Simulation summary

We ran SOGGA on Sn4SSe3 in Cmmm (on the lattice of Ge4SSe3) and found that its theoretical VBM–CBM gap is 0.0 eV. Measurements on unstrained Sn4SSe3 (alloy, Pnma) find a band gap of 0.99 eV (77 K). We ran r2SCAN+rVV10 on Y₂CrAlO₆ in #123 (remark: not the ground state) and found that its average volume per atom is 10 Å3/atom.